- PbS2O5 (P21/c), +3% biaxial strain in the (001) plane, other dimensions held: GGA-PBEsol (remark: doubtful) effective mass of electrons 1.48 m0
- ScAg2 (I4/mmm): LAK density of electronic states g(E) within roughly 0.2 eV on either side of the Fermi level 0.348 states/eV per atom, average Fermi velocity 5.771 10⁵ m/s
- Pb3Ti2SnO9 (P4/mmm): GGA-PBEsol atomic volume 13 Å³ per atom
- Hf4ZrW3C8 (Cm), ε_biax = +1.2% in the (001) plane: GGA-PBEsol density of electronic states g(E) within roughly 0.4 eV on either side of the Fermi level 0.264 states/eV per atom, strain energy per atom 6.032 meV atom⁻¹, mean biaxial stress (tension positive) 7.042 GPa
- Li4Fe4As3Bi (P4mm): GGA-PBEsol theoretical band gap 0.0 eV
- NbAsO5 (niobium oxide arsenate) (P4/nmm), under uniaxial strain of +2% in the [110] direction: GGA-PBE atomic volume 14 Å³ per atom
- ordered Ga0.5Al0.5As0.5Sb0.5 (P3m1), +3.6% strain along the [1-100] axis, no transverse cell relaxation: PET-MAD-S 1.6 (machine-learned potential) frequency of the lowest Γ-point optical mode (negative values denote imaginary frequencies) 56.78 cm⁻¹
- LaScBi2O6 (R3): GGA-PBE atomic volume 16 Å³ per atom
- W2Rh2C (R-3m): PET-OMAD-S (machine-learned potential) elastic constant C44 103.2 GPa
- ordered Zr0.5Ti0.5N (P-6m2), ε_biax = -1.5% in the (0001) plane: GGA-PBEsol (remark: without LO-TO splitting) top zone-centre optical mode 685 cm⁻¹
- ordered InTe0.75S0.25 (Cmmm), +1.6% biaxial strain in (001), no Poisson relaxation: GGA-PBE (remark: doubtful: the gap is so narrow that the bands may be inverted) directionally averaged hole effective mass (harmonic mean) 0.389 m0
- CaSnS2 (R-3m): GW (G0W0 from PBE) theoretical lowest direct bandgap 1.849 eV
- Mn5CdTe (P4/mmm): r²SCAN magnetic moment 0.0 μ_B/atom
- layered hexagonal scandium mononitride: HSE06 theoretical lowest direct bandgap 2.250 eV [measured: ScN (rock-salt, Fm-3m): smallest direct gap = 2.1 eV]
- ordered In0.8Al0.2P (R3m), under uniaxial strain of +1% in the [0001] direction: PET-OMat-S+D3(BJ) (machine-learned potential) strain energy per atom 0.852 meV atom⁻¹, uniaxial normal stress (compression negative) 1.141 GPa
- CrTiCN (Cm), under uniaxial strain of +3.6% in the [010] direction: revPBE theoretical band gap 0.0 eV
- ScAlO3 (scandium aluminate) (C2/m), ε_biax = +0.8% in the (001) plane: rigid-ion Morse (force field) atomic volume 11 Å³ per atom [measured: unstrained ScAlO3 (Pnma): volume = 9.30 Å³/atom (293 K, diffraction)]
- PbMgSSe (P4/mmm): GGA-PBEsol (remark: without LO-TO splitting) top zone-centre optical mode 192 cm⁻¹
- Mn3Co6Ga2Si (I4/mmm): MACE-MPA-0 (machine-learned potential) shear modulus (VRH average) 95.70 GPa, polycrystalline Young's modulus (Hill) 243.9 GPa, elastic constant C11 343.3 GPa, elastic constant C12 51.56 GPa, elastic constant C13 148.9 GPa, elastic constant C33 234.0 GPa
- TaW4Ti3 (Cmmm): revTPSS formation energy 0.0 eV per atom
- Li2PtC2 (P-3m1), under uniaxial strain of +1% in the [11-20] direction: LAK atomic volume 14 Å³ per atom
- ordered Cu3Ta0.5Nb0.5S4 (P-42m): GGA-PBEsol crystal density 4.697 g/cm³, mean NN distance 2.319 angstrom, cell parameter a 5.442 angstrom, c-axis lattice parameter 10.88 angstrom, S-site bond length averaged over the 4 nearest neighbours 2.332 angstrom
- ordered CdSe0.5Te0.5 (P3m1), ε_biax = -0.5% in the (11-20) plane: LDA lattice strain perpendicular to the (11-20) planes 0.561 %
- elpasolite CABB, under uniaxial strain of -0.75% in the [111] direction: GGA-PBEsol direction-averaged optical dielectric constant 5.485, n∞ (orientational average) 2.342, double refraction (ne − no) -0.002
- B20 RuGe, under uniaxial strain of -3% in the [110] direction: PET-MAD-S 1.6 (machine-learned potential) strain energy per atom 7.050 meV atom⁻¹, uniaxial normal stress (compression negative) -5.409 GPa
- SnBiBr (P3m1): TPSS average Fermi velocity 3.504 10⁵ m/s
- D019 Ti3Sn: WC density of electronic states g(E) within roughly 0.2 eV on either side of the Fermi level 1.056 states/eV per atom
- CoNiSi4 (Imma): GGA-PBEsol density of electronic states g(E) within roughly 0.4 eV on either side of the Fermi level 0.202 states/eV per atom
- zinc-blende ZnSe (F-43m), +1% biaxial strain in the (111) plane: PBEsol+D3(BJ) atomic volume 22 Å³ per atom [measured: unstrained ZnSe (F-43m): volume = 22.76 Å³/atom (diffraction)]
- Mo3ReS4Se4 (P3m1), ε_biax = -0.75% in the (0001) plane: vdW-DF2 magnetic moment 0.0 μ_B/atom
- Ta2Cr2TiC5 (I4/mmm): GGA-PBEsol atomic volume 10 Å³ per atom
- Ga7BP8 (Pm): PET-OMAD-S (machine-learned potential) shear modulus (VRH average) 53.07 GPa, polycrystalline Young's modulus (Hill) 132.3 GPa, VRH Poisson's ratio 0.246, Vickers hardness HV from an empirical formula 8.014 GPa, longitudinal sound speed in the polycrystalline material 6.182 km/s, transverse acoustic velocity vT in polycrystalline form 3.588 km/s